crystal & symmetry & case & method & remark & result & expt. \\
\hline
orthorhombic W2NbVTe8 & Imm2 & - & HSE06 hybrid DFT & - & maximum site-projected spin moment 1.850 μB & - \\
cubic MgHfF6 & Fm-3m & - & DFT (PBEsol) & - & mean atomic volume 15.8 Å³ per atom & - \\
tetragonal MnCo2Al3 & P4/mmm & - & PET-OMat-S (machine-learned potential) & - & compression modulus 158 GPa & - \\
orthorhombic CsK3Cl4 & Cmmm & biaxially strained by +3% in the (010) plane & HSE06 hybrid DFT & - & mean atomic volume 36.7 Å³ per atom & - \\
trigonal SnGeTiO6 & P312 & - & revPBE0 & - & calculated band gap E_g 4.94 eV & - \\
tetragonal CdHgS2 & P-4m2 & 2 GPa & r2SCAN meta-GGA & - & mean atomic volume 24.9 Å³ per atom & - \\
monoclinic NiAg3In2 & P2/m & - & DFT-LDA & - & mean density of states in a window of roughly ±0.2 eV centred on E_F 0.347 states/eV per atom & - \\
alpha-molybdenum ditelluride & - & biaxially strained by -1% in the (0001) plane & BEEF-vdW & - & ΔE vs. the undeformed cell 2.433 meV per atom; mean in-plane stress (negative in compression) -1.393 GPa & - \\
rhombohedral germanium monotelluride & - & +1% uniaxial deformation along [1-100] & r2SCAN meta-GGA & - & mean atomic volume 28.1 Å³ per atom & unstrained GeTe (Fm-3m): volume = 26.81 Å³/atom (diffraction) \\
CdZn3Se2Te2 & R3m & - & r2SCAN meta-GGA & without LO-TO splitting & maximum zone-center phonon frequency (no LO-TO splitting) 223 1/cm & - \\
orthorhombic MgCdZn4Se2Te4 & C222 & - & r2SCAN meta-GGA & - & ΔE_f -0.70 eV/atom & - \\
orthorhombic PbGe5Si2 & Pmm2 & - & PET-OMat-S (machine-learned potential) & without LO-TO splitting & maximum zone-center phonon frequency (no LO-TO splitting) 370 1/cm & - \\
monoclinic HgBr3 & C2 & - & HSE06 hybrid DFT & doubtful: it relaxed to a cell whose proportions differ from the given one's by over 8%; without LO-TO splitting & maximum zone-center phonon frequency (no LO-TO splitting) 182 1/cm & - \\
orthorhombic Sn2HfSiO8 & Cmmm & - & r2SCAN meta-GGA & without LO-TO splitting & maximum zone-center phonon frequency (no LO-TO splitting) 822 1/cm & - \\
tetragonal MgZn4O5 & I-4 & - & DFT-LDA & - & elastic stiffness c13 148.8 GPa; elastic stiffness c33 178.8 GPa; elastic stiffness c44 61.18 GPa; ν_H 0.399; speed of sound (longitudinal, polycrystalline) 6.203 km/s; isotropic aggregate V_S 2.548 km/s & - \\
trigonal K6OTe2 & P-3m1 & - & DFT (PBEsol) & - & Debye temperature from elastic constants 202.8 K & - \\